Crystal	Symmetry	System	Theory	Remark	Mean atomic volume [Å³ per atom]	observed
LiTiSe₂	R3̄m, no. 166	-	DFT (PBEsol)	-	18	-
Sn₃Ge₃Se₅Te	P4mm, no. 99	(001) plane strained biaxially by -1.6%	r2SCAN meta-GGA	-	25	-
NiTi austenite	-	at 4 GPa	WC	-	13	NiTi (P21/m) at ambient pressure: volume = 13.73 Å³/atom (diffraction)
In7GaSe4S4	P3m1	at 0.5 GPa	r2SCAN+D3(BJ)	-	27	-
La₄AsTe₃	R3̄m, no. 166	-	DFT (PBEsol)	-	32	-
BaVAsO₆	P312, no. 149	-	PET-MAD-S 1.6+D3(BJ) (machine-learned potential)	-	14	-
BiTe (bismuth monotelluride)	P6₃/mmc, no. 194	-	PET-OMAD-S (machine-learned potential)	-	31	BiTe (P-3m1): volume = 33.94 Å³/atom (diffraction)
Au₂CdSiTe₄	I4̄2m, no. 121	-	DFT (PBEsol)	-	30	-
Ba2HfOS3	Immm	+0.5% biaxial strain in the (001) plane	r2SCAN meta-GGA	-	24	-
indium orthovanadate-III	-	at 15 GPa	HSE06 hybrid DFT	-	11	InVO4 (Cmcm) at ambient pressure: volume = 13.53 Å³/atom (diffraction)
Pd3Ni3Ge2Si2	Cm	-	DFT (PBEsol)	-	14	-
Rh₅PtNi₄	P3m1, no. 156	-2.4% uniaxial strain parallel to [0001]	HSE06 hybrid DFT	doubtful	13	-